| formula | space group | theory | volume [Å³/atom] | observed |
|---|---|---|---|---|
| Cs$_{2}$NbI$_{6}$ | Fm-3m | LDA | 38 | - |
| NdSBr | P21/c | MACE-MPA-0 (machine-learned potential) | 29 | volume = 27.81 Å³/atom (diffraction) |